Relaxed structures from a DFT study of W on Ge's site in Ge (Fd-3m)

They can include metastable forms and reference structures, such as a clean host or a free molecule. Learned potentials proposed many of the starting structures, and made any amorphous part.

A periodic cell (Ge53W, charge -2), relaxed in r2SCAN with forces of up to 0.16 eV/Å left:
54
Lattice="8.5147 -8.5147 0 8.5147 0 8.5147 0 -8.5147 8.5147" pbc="T T T"
Ge 8.141 -6.4 1.809
Ge 2.102 -0.377 1.806
Ge 4.872 -3.643 2.262
Ge 9.363 -10.497 3.433
Ge 6.53 -7.663 3.431
Ge 3.475 -5.044 3.734
Ge 7.843 -9.182 4.862
Ge 10.628 -6.401 4.958
Ge 4.869 -6.593 5.124
Ge 1.926 -3.647 5.12
Ge 7.704 -3.627 5.083
Ge 4.884 -0.812 5.082
Ge 6.431 -10.595 6.328
Ge 9.212 -7.818 6.398
Ge 12.003 -10.783 6.496
Ge 6.251 -5.029 6.493
Ge 8.939 -13.776 6.752
Ge 3.25 -8.095 6.757
Ge 2.944 -5.578 7.014
Ge 10.632 -9.236 7.843
Ge 7.791 -6.402 7.845
Ge 13.488 -6.38 7.814
Ge 10.645 -3.548 7.818
Ge 7.682 -12.004 7.872
Ge 5.019 -9.355 7.877
Ge 4.862 -3.659 8.066
W 1.429 -7.088 8.474
Ge 15.029 -10.512 9.028
Ge 12.079 -7.811 9.248
Ge 6.347 -13.484 9.31
Ge 3.538 -10.689 9.315
Ge 9.196 -10.642 9.279
Ge 6.381 -7.835 9.279
Ge 9.214 -4.955 9.253
Ge 11.579 -13.957 9.592
Ge 13.634 -9.182 10.603
Ge 7.846 -3.394 10.601
Ge 10.645 -6.387 10.678
Ge 10.594 -12.037 10.769
Ge 7.769 -9.258 10.754
Ge 4.983 -6.438 10.771
Ge 14.944 -13.393 11.992
Ge 12.148 -10.594 11.996
Ge 12.054 -16.425 12.098
Ge 9.127 -13.484 12.098
Ge 6.32 -10.709 12.147
Ge 9.225 -7.804 12.114
Ge 13.502 -12.039 13.461
Ge 10.653 -9.311 13.458
Ge 7.717 -6.371 13.452
Ge 14.882 -16.359 14.879
Ge 12.066 -13.479 14.862
Ge 9.184 -10.666 14.886
Ge 8.172 -8.853 16.31

A periodic cell (Ge53W, charge +2), relaxed in r2SCAN with forces of up to 0.23 eV/Å left:
54
Lattice="8.5147 -8.5147 0 8.5147 0 8.5147 0 -8.5147 8.5147" pbc="T T T"
Ge 7.777 -6.33 2.143
Ge 4.968 -3.54 2.132
Ge 2.188 -0.73 2.154
Ge 3.549 -4.963 3.538
Ge 9.218 -10.649 3.554
Ge 6.376 -7.816 3.551
Ge 7.813 -9.216 4.981
Ge 4.958 -6.375 4.979
Ge 10.649 -6.379 4.986
Ge 2.132 -3.555 4.981
Ge 7.795 -3.539 4.972
Ge 4.98 -0.715 4.982
Ge 9.212 -13.477 6.368
Ge 6.383 -10.644 6.356
Ge 12.051 -10.629 6.372
Ge 3.553 -7.815 6.364
Ge 9.228 -7.8 6.381
Ge 6.401 -4.973 6.371
Ge 7.804 -12.05 7.804
Ge 4.977 -9.221 7.804
Ge 10.639 -9.219 7.818
Ge 2.067 -6.437 7.849
Ge 7.808 -6.388 7.817
Ge 13.474 -6.385 7.81
Ge 10.649 -3.561 7.803
Ge 4.963 -3.55 7.767
Ge 7.816 -0.718 7.758
Ge 6.366 -13.456 9.199
Ge 12.071 -13.473 9.197
Ge 3.566 -10.66 9.196
Ge 14.89 -10.656 9.197
Ge 9.22 -10.642 9.21
Ge 6.388 -7.808 9.211
Ge 12.059 -7.8 9.214
Ge 9.23 -4.969 9.211
W 9.187 -16.367 9.305
Ge 10.642 -12.061 10.641
Ge 7.804 -9.225 10.649
Ge 13.48 -9.225 10.643
Ge 4.976 -6.378 10.642
Ge 7.813 -3.54 10.64
Ge 10.643 -6.382 10.659
Ge 14.908 -13.469 12.039
Ge 12.066 -10.645 12.04
Ge 9.222 -7.806 12.045
Ge 12.09 -16.292 12.084
Ge 9.242 -13.464 12.078
Ge 6.389 -10.635 12.054
Ge 13.479 -12.065 13.474
Ge 10.648 -9.224 13.468
Ge 7.807 -6.377 13.468
Ge 14.893 -16.295 14.884
Ge 12.076 -13.479 14.898
Ge 9.25 -10.664 14.874

A periodic cell (Ge53W, charge -3, atomic moments summing to 0.6 μB), relaxed in r2SCAN with forces of up to 0.23 eV/Å left:
54
Lattice="8.5147 -8.5147 0 8.5147 0 8.5147 0 -8.5147 8.5147" pbc="T T T"
Ge 4.97 -3.542 2.039
Ge 7.938 -6.549 2.054
Ge 1.982 -0.575 2.074
Ge 9.248 -10.598 3.544
Ge 6.424 -7.772 3.54
Ge 3.573 -4.932 3.547
Ge 4.984 -6.381 4.935
Ge 7.819 -3.55 4.947
Ge 2.12 -3.529 4.94
Ge 4.958 -0.694 4.95
Ge 7.785 -9.235 4.971
Ge 10.652 -6.368 4.975
Ge 9.268 -13.453 6.385
Ge 6.381 -10.642 6.424
Ge 12.064 -10.644 6.388
Ge 3.578 -7.751 6.378
Ge 9.219 -7.803 6.396
Ge 6.376 -4.954 6.387
Ge 7.799 -12.088 7.811
Ge 4.936 -9.222 7.808
Ge 10.642 -9.225 7.819
Ge 7.796 -6.377 7.816
Ge 13.502 -6.376 7.806
Ge 2.204 -6.313 7.802
Ge 4.967 -3.538 7.814
Ge 10.641 -3.511 7.809
Ge 7.777 -0.712 7.88
W 9.263 -16.287 9.068
Ge 12.084 -13.448 9.227
Ge 9.218 -10.656 9.246
Ge 14.878 -10.651 9.222
Ge 6.365 -7.801 9.242
Ge 12.075 -7.798 9.243
Ge 9.222 -4.944 9.243
Ge 6.445 -13.547 9.285
Ge 3.484 -10.579 9.286
Ge 10.633 -12.084 10.668
Ge 7.795 -9.222 10.659
Ge 13.495 -9.223 10.665
Ge 4.938 -6.384 10.663
Ge 10.643 -6.376 10.66
Ge 7.797 -3.52 10.661
Ge 12.014 -16.347 12.064
Ge 9.181 -13.535 12.055
Ge 14.899 -13.483 12.082
Ge 6.358 -10.665 12.067
Ge 12.047 -10.636 12.085
Ge 9.222 -7.801 12.096
Ge 13.475 -12.059 13.498
Ge 10.641 -9.223 13.524
Ge 7.797 -6.38 13.518
Ge 14.886 -16.361 14.92
Ge 12.054 -13.475 14.937
Ge 9.166 -10.644 14.925

A periodic cell (Ge53W, charge +2, net moment 2 μB), relaxed in DD-RSH-CAM:
54
Lattice="8.5147 -8.5147 0 8.5147 0 8.5147 0 -8.5147 8.5147" pbc="T T T"
W 8.922 -8.147 1.266
Ge 2.455 -0.682 2.13
Ge 7.82 -6.128 2.154
Ge 4.969 -3.563 2.199
Ge 9.232 -10.58 3.418
Ge 6.394 -7.784 3.464
Ge 3.509 -4.988 3.553
Ge 7.833 -9.182 4.9
Ge 4.907 -6.418 4.993
Ge 10.655 -6.379 4.989
Ge 2.083 -3.569 4.973
Ge 7.782 -3.524 5.043
Ge 5.006 -0.732 5.049
Ge 6.417 -10.621 6.297
Ge 12.018 -10.659 6.371
Ge 9.223 -7.803 6.368
Ge 6.356 -5.006 6.373
Ge 9.208 -13.566 6.453
Ge 3.45 -7.822 6.463
Ge 7.808 -12.031 7.783
Ge 5.006 -9.221 7.774
Ge 10.627 -9.225 7.804
Ge 7.799 -6.396 7.8
Ge 13.474 -6.387 7.806
Ge 4.833 -3.671 7.776
Ge 10.645 -3.56 7.803
Ge 7.817 -0.704 7.814
Ge 1.807 -6.703 8.102
Ge 14.822 -10.711 9.086
Ge 11.923 -13.615 9.195
Ge 6.331 -13.405 9.171
Ge 3.652 -10.719 9.159
Ge 9.215 -10.64 9.221
Ge 6.391 -7.813 9.219
Ge 12.049 -7.802 9.202
Ge 9.222 -4.976 9.199
Ge 10.664 -12.049 10.63
Ge 13.499 -9.241 10.582
Ge 4.988 -6.355 10.625
Ge 10.625 -6.398 10.643
Ge 7.785 -3.52 10.572
Ge 7.8 -9.229 10.657
Ge 14.927 -13.446 12.025
Ge 12.087 -10.622 12.028
Ge 9.278 -13.378 12.146
Ge 6.399 -10.635 12.088
Ge 9.215 -7.812 12.06
Ge 12.191 -16.257 12.155
Ge 13.488 -12.055 13.458
Ge 10.65 -9.232 13.475
Ge 7.799 -6.374 13.472
Ge 14.926 -16.297 14.916
Ge 12.082 -13.466 14.889
Ge 9.244 -10.63 14.912
